{"compound": "BaSr2In6O12", "space_group": "P-6", "method": "r2SCAN meta-GGA", "E_f [eV per atom]": -2.20}
{"compound": "SbSe", "space_group": "P-3m1", "method": "r2SCAN+D4", "E_f [eV per atom]": -0.22}
{"compound": "Ti₃MoC₃", "space_group": "Cmcm, no. 63", "method": "r2SCAN meta-GGA", "E_f [eV per atom]": -0.76}
{"compound": "Gd3GaO", "space_group": "Pnma", "method": "r2SCAN meta-GGA", "E_f [eV per atom]": -1.54}
{"compound": "Nb₃NiSi₃", "space_group": "C2/m, no. 12", "method": "r2SCAN meta-GGA", "E_f [eV per atom]": -0.69}
{"compound": "Sr2ReN3", "space_group": "Cmce", "system": "no spin", "method": "r2SCAN meta-GGA", "E_f [eV per atom]": -0.81}
{"compound": "Ta3GeN", "space_group": "Cmcm", "method": "r2SCAN meta-GGA", "E_f [eV per atom]": -0.70}
{"compound": "HfTi₁₂Sn₃O₃₂", "space_group": "C2, no. 5", "method": "r2SCANh", "E_f [eV per atom]": -3.09}
{"compound": "SrBiFeTiO₆", "space_group": "P2₁, no. 4", "method": "r2SCAN+U", "E_f [eV per atom]": -2.47}
{"compound": "Sc3ZrN4", "space_group": "Cmmm", "method": "DFT (PBEsol)", "E_f [eV per atom]": -2.09}
{"compound": "Cu₇Zn₄Ge", "space_group": "P1̄, no. 2", "method": "r2SCAN meta-GGA", "E_f [eV per atom]": -0.04}
{"compound": "YAl", "space_group": "Cmcm, no. 63", "method": "r2SCAN+rVV10", "E_f [eV per atom]": -0.47}
{"compound": "Co₂Te₃O₈", "space_group": "C2/c, no. 15", "method": "r2SCAN+U", "E_f [eV per atom]": -1.26, "measured": "formation enthalpy -1514 kJ/mol (powder, 298.15 K, acid-solution calorimetry in 5 N HCl)"}
{"compound": "Zr₃CdN", "space_group": "Pm3̄m, no. 221", "method": "r2SCAN meta-GGA", "E_f [eV per atom]": -0.90}
{"compound": "TaNb₇", "space_group": "I4/mmm, no. 139", "method": "r2SCAN meta-GGA", "E_f [eV per atom]": 0.00}
{"compound": "Ta2Co3Si", "space_group": "P63/mmc", "method": "r2SCAN meta-GGA", "E_f [eV per atom]": -0.40}